{"formula": "V2AlC MAX phase", "sg": "P63/mmc", "case": "at 12 GPa", "xc": "PBEsol", "bulk resistivity at room temperature [μΩ·cm]": 13.9, "lab value": "V2AlC (P63/mmc) at ambient pressure: resistivity = 25 μΩ cm (300 K)"}
{"formula": "rock-salt TiN", "case": "+1.6% uniaxial strain along [111]", "xc": "PBEsol", "bulk resistivity at room temperature [μΩ·cm]": 14.8, "lab value": "unstrained TiN (NaCl type, Fm-3m): resistivity = 22 μΩ cm"}
{"formula": "hexagonal NiSe", "sg": "P63/mmc", "xc": "PBEsol", "remark": "doubtful: the k-mesh, or the interpolation on it, may be too coarse", "bulk resistivity at room temperature [μΩ·cm]": 25.3}
{"formula": "Ti2CN", "sg": "#129", "case": "2 + 2 superlattice", "xc": "PBEsol", "bulk resistivity at room temperature [μΩ·cm]": 15.3}
{"formula": "fluorite-type PtIn2", "xc": "PBEsol", "bulk resistivity at room temperature [μΩ·cm]": 5.6}
{"formula": "fluorite-type PtAl2", "xc": "PBEsol", "bulk resistivity at room temperature [μΩ·cm]": 6.8}
{"formula": "NiRu", "sg": "#123", "xc": "PBEsol", "bulk resistivity at room temperature [μΩ·cm]": 10.5}
{"formula": "VSe", "sg": "P63/mmc", "case": "on the lattice of VP", "xc": "PBEsol", "bulk resistivity at room temperature [μΩ·cm]": 22.6}
{"formula": "fluorite-type PtSn2", "sg": "Fm-3m", "xc": "r2SCAN", "bulk resistivity at room temperature [μΩ·cm]": 11.5}
{"formula": "body-centered cubic Ta", "case": "-1.5% biaxial strain in the (001) plane", "xc": "PBEsol", "bulk resistivity at room temperature [μΩ·cm]": 12.1, "lab value": "unstrained Ta (Im-3m): resistivity = 13.4 μΩ cm (293 K)"}
{"formula": "fluorite-type AuIn2", "case": "+0.8% biaxial strain in the (001) plane", "xc": "r2SCAN", "bulk resistivity at room temperature [μΩ·cm]": 8.1, "lab value": "unstrained AuIn2 (Fm-3m): resistivity = 8 μΩ cm (295 K, quoted from Jan et al.)"}
{"formula": "B2 PdCu", "sg": "#221", "case": "+2% uniaxial strain along [110], other dimensions held", "xc": "PBEsol", "bulk resistivity at room temperature [μΩ·cm]": 4.8, "lab value": "unstrained PdCu (Pm-3m): resistivity = 5.48 μΩ cm (polycrystal, 295 K, resistometry)"}
{"formula": "MoSi2-type Ti2Pd", "sg": "I4/mmm", "case": "-1.5% biaxial strain in the (001) plane", "xc": "PBEsol", "bulk resistivity at room temperature [μΩ·cm]": 16.3}
{"formula": "anti-CdI2-type Ta2C", "xc": "PBEsol", "bulk resistivity at room temperature [μΩ·cm]": 14.8, "lab value": "resistivity = 49 μΩ cm (293 K)"}
{"formula": "TaMoCN", "sg": "#156", "xc": "PBEsol", "bulk resistivity at room temperature [μΩ·cm]": 24.5}
{"formula": "B2 MgAg", "sg": "#221", "case": "+3% biaxial strain in the (001) plane", "xc": "r2SCAN", "remark": "doubtful: the k-mesh, or the interpolation on it, may be too coarse", "bulk resistivity at room temperature [μΩ·cm]": 4.2, "lab value": "unstrained MgAg (Pm-3m): resistivity = 4.873 μΩ cm"}